First-principles data

DFT (r2SCAN) run on CuO (P42/mmc, no. 131) finished: frequency of the lowest Γ-point optical mode (negative values denote imaginary frequencies) = 177.5 cm⁻¹
PET-OMAD-S (machine-learned potential) run on Zn3HgSe4 (R3m) finished: volume per atom = 23.9 Å3/atom
DFT (r2SCAN) run on WMoS4 (Pm), -0.5% biaxial strain in the (001) plane finished: computed energy band gap = 0.95 eV [expt.: unstrained WMoS4 (alloy, P63/mmc): band gap = 1.4 eV (photoluminescence at ambient conditions)]
rSCAN run on Ta3VSe10 (Cm), +2% biaxial strain in the (001) plane finished: electronic density of states near the Fermi level (within about 0.4 eV) = 0.437 states/eV per atom
DFT (PBEsol) run on GeHf3O8 (C2, no. 5) finished: cell parameter a = 8.702 angstrom, b-axis lattice constant = 8.702 angstrom, c-axis length = 8.707 angstrom, theoretical density = 3.708 g/cm^3, mean NN distance = 1.851 angstrom, conventional-cell β = 90.00 degrees
DFT (PBE) run on Sr2ZrRuO6 (Amm2), at 2 GPa finished: computed energy band gap = 0.00 eV
optB88-vdW run on AlTaO4 (Cmmm) finished: volume per atom = 10.6 Å3/atom [expt.: AlTaO4 (C2/m): volume = 11.73 Å³/atom (diffraction)]
GLLB-SC run on ScTaCl8 (P2), +4.5% shear strain between [010] and [100] finished: electron effective mass = 3.25 m0
PBE0@PBE run on Sb4SSe3Te2, two-dimensional crystal finished: E_vac − E_CBM = 4.29 eV
MACE-MPA-0 (machine-learned potential) run on RhCo3Pt (R3m, no. 160) finished: Hill-averaged shear modulus GH = 95.44 GPa, Young's modulus E in the Hill approximation = 248.9 GPa, C11 = 395.8 GPa, C12 = 153.6 GPa, C13 = 118.3 GPa, C33 = 342.3 GPa
GFN1-xTB (tight binding) run on Ti2CN (R-3m), +1% biaxial strain in the (0001) plane finished: E_strained − E_unstrained = 2.814 meV/atom, average in-plane normal stress (+ tensile, − compressive) = 4.421 GPa
PET-OMat-S (machine-learned potential) run on PtPd2NiGe4 (Pm, no. 6) finished: E_form = -0.41 eV atom⁻¹